DFT-PBEsol run on NiFe [C2/m], under biaxial strain of +0.75% in the (001) plane finished: total magnetic moment per atom = 1.6 μB per atom [expt.: unstrained Fe0.5Ni0.5 (alloy, Fm-3m): saturation moment per atom 1.69 μB (experimental value quoted from Swartzendruber et al.)]
PBE+U run on Mg2FeIrO6 [P21/c] finished: total magnetic moment per atom = 0.3 μB per atom
DFT-PBEsol run on Co3Cu3Sn2 [R-3m] finished: total magnetic moment per atom = 0.4 μB per atom
DFT-PBEsol run on PdCo5GeSi5 [Pmm2] finished: total magnetic moment per atom = 0.2 μB per atom
DFT-PBE run on HfMn6Sn6 [P6/mmm] finished: total magnetic moment per atom = 1.0 μB per atom
WC run on Heusler Cu2CoSn finished: total magnetic moment per atom = 0.2 μB per atom
PBE+U run on Na3Li3NiO4 [P6_3mc] finished: total magnetic moment per atom = 0.2 μB per atom
DFT-PBE run on Sr2HfRuO6 [C2/m], (100) biaxial strain, ε∥ = +1%, ε⊥ = 0 finished: total magnetic moment per atom = 0.2 μB per atom
DFT-PBE run on FePd [R-3m], under biaxial strain of -2% in the (10-10) plane finished: total magnetic moment per atom = 1.6 μB per atom [expt.: unstrained Fe0.5Pd0.5 (alloy, Fm-3m): saturation moment per atom 1.586 μB]
DFT-PBE run on Ba4Fe2CuBi8 [I-42m] finished: total magnetic moment per atom = 0.0 μB per atom
SCAN run on TiNbO4 [P-4m2] finished: total magnetic moment per atom = 0.2 μB per atom
WC run on FePtPdNi [Pmmm], +1% [010] uniaxial strain finished: total magnetic moment per atom = 1.1 μB per atom